Compound & Symmetry & System & Functional & Remark & Result & experiment \\
\hline
TaSeTe & No. 160 & isolated sheet, 1 monolayer & PBEsol & doubtful & electron work function 5.30 eV & - \\
ordered Hf0.75Ti0.25O2 & No. 71 & - & PBEsol & - & formation enthalpy -3.52 eV/atom & - \\
ordered Mg0.5Zn0.5Te0.5Se0.5 & No. 160 & - & r²SCAN+SOC & doubtful: it includes the strain energy of another functional's geometry & energy relative to the composition-weighted average of MgZnSe2 and MgZnTe2 in their R3m forms 80.81 meV/atom & - \\
BaSb2O6(11-20) & No. 162 & thickness t = 10.8 Å & r2SCAN & - & ionisation energy 7.31 eV & - \\
ScCl3 & No. 148 & substitutional Te on the Cl site (Te_Cl), doped at 1 in 24, biaxially strained by +1.5% in the (0001) plane & PBEsol & - & net spin magnetization integrated over the cell 1 μB; largest atomic spin magnetic moment 0.781 μB & - \\
Ta4Nb2N3 & No. 8 & - & RPBE & doubtful: it includes the strain energy of another functional's geometry & formation enthalpy -0.79 eV/atom & - \\
tetragonal HfO2(100) & - & thickness t = 3.6 Å & PBEsol & doubtful: it includes the strain energy of another functional's geometry & surface formation energy 1.02 J/m2 & - \\
rutile RhO2 & - & - & r2SCAN & doubtful: it includes the strain energy of another functional's geometry & formation enthalpy -0.87 eV/atom & formation enthalpy -244.9 kJ/mol (powder, 298.15 K, solid-state EMF cell) \\
ZrO2(101) & No. 137 & thickness t = 14.7 Å & LDA & - & ionisation energy 6.91 eV & - \\
ordered Sn0.5Ge0.5O2 & No. 13 & neutral missing Sn atom (v_Sn), periodic cell with 24 atoms & PBEsol & - & net spin magnetization integrated over the cell 4 μB; largest atomic spin magnetic moment 0.528 μB & - \\
ordered W0.5Mo0.5S1.5Se0.5 & No. 6 & isolated sheet, 2L & LDA & doubtful & electron effective mass 0.49 mₑ & - \\
WMo3Se3Te5 & P3m1 & As substituting for Te (site 1 of 5), 1 in 15 & rev-vdW-DF2 & - & lattice constant a 3.430 Å; c lattice constant 27.27 Å; average distance from the impurity site to the 3 nearest atoms 2.570 Å; volume change per atom -1.297 % & - \\
Hf3S4Se2 & Cm & - & PBE+D3(BJ) & - & theoretical band-gap energy 0.64 eV & - \\
MnFeNi2(110) & No. 47 & thickness t = 6.3 Å & PBE & - & surface formation energy 1.87 J/m2 & - \\
2H-AlP(10-10) & - & thickness t = 13.3 Å & PBE+D3 & - & electron affinity 3.93 eV & - \\
ordered W0.5Mo0.5O3 & No. 6 & isolated sheet, 2L & PBE0@PBE & doubtful & electron affinity 6.24 eV & - \\
NiCu4(001) & No. 12 & thickness t = 5.4 Å & PBE & - & average nearest-neighbor distance ⟨dNN⟩ 2.472 Å; z_max − z_min of the slab's atomic positions 4.120 Å; smallest interatomic separation 2.458 Å & - \\
HfTiN2Cl2 & Pmm2 & - & PBE+D3(BJ) & doubtful & static dielectric constant κ 56.6 & - \\
LaLuO3 & P3m1 & (11-20) surface, 7.5 Å film & HSE06@PBE & - & ionisation energy 5.48 eV & - \\
α-HGaO2 & Pnma & (010) surface, 6.0 Å film & PBE & doubtful: it includes the strain energy of another functional's geometry & surface formation energy 1.15 J/m2 & - \\
Ga2AlPAs2 & P3m1 & (11-20) surface, 7.9 Å film & PBEsol+D3 & doubtful: it includes the strain energy of another functional's geometry & surface formation energy 0.96 J/m2 & - \\
α-SrSi2 & - & - & PBE & - & theoretical band-gap energy 0.00 eV & band gap 0.04 eV (SrSi2 type, thermal gap from carrier density at 180-300 K, Hall carrier density) \\
orthorhombic CoTe2 & Pnnm & (001) surface, 5.9 Å film & PBE & doubtful & magnetization M 0.14 μB per atom & - \\
SiSn & Cm & (010) surface, 4.2 Å film, hydrogen-capped & PBEsol & - & theoretical band-gap energy 1.75 eV & - \\